Computed values

[optB88-vdW] barium magnesium zirconium selenide (BaMgZrSe4) (P4/nbm, no. 125), +2.4% biaxial strain parallel to (001), zero out-of-plane strain: calculated energy band gap = 2.44 eV
[GW (G₀W₀@r2SCAN)] scheelite ScVO4, (001)-plane biaxial strain: -1.5%: calculated energy band gap = 4.15 eV [expt.: unstrained ScVO4 (I41/amd): optical gap = 3.49 eV (77 K, lowest band of the luminescence excitation spectrum)]
[DFT (LDA)] Be2Cd2ZnHgS6 (Cm, no. 8): calculated energy band gap = 1.13 eV
[HSEsol] AgErS2 (R-3m), on the lattice of KErS2 (remark: doubtful): calculated energy band gap = 2.30 eV
[PBEsol+DMFT] VGaF6 (R-3), on the lattice of NiGaF6: calculated energy band gap = 3.36 eV
[hybrid DFT (HSE06)] cadmium tin selenide (Cd3SnSe4) (I-42m, no. 121), lattice parameters set to Cd3ZnSe4 values: calculated energy band gap = 1.36 eV
[hybrid DFT (HSE06)] HgCu2SiS2Se2 (Fmm2, no. 42): calculated energy band gap = 1.38 eV
[MS-PBEl] intermetallic BaPtSn (P-6m2, no. 187): calculated energy band gap = 0.00 eV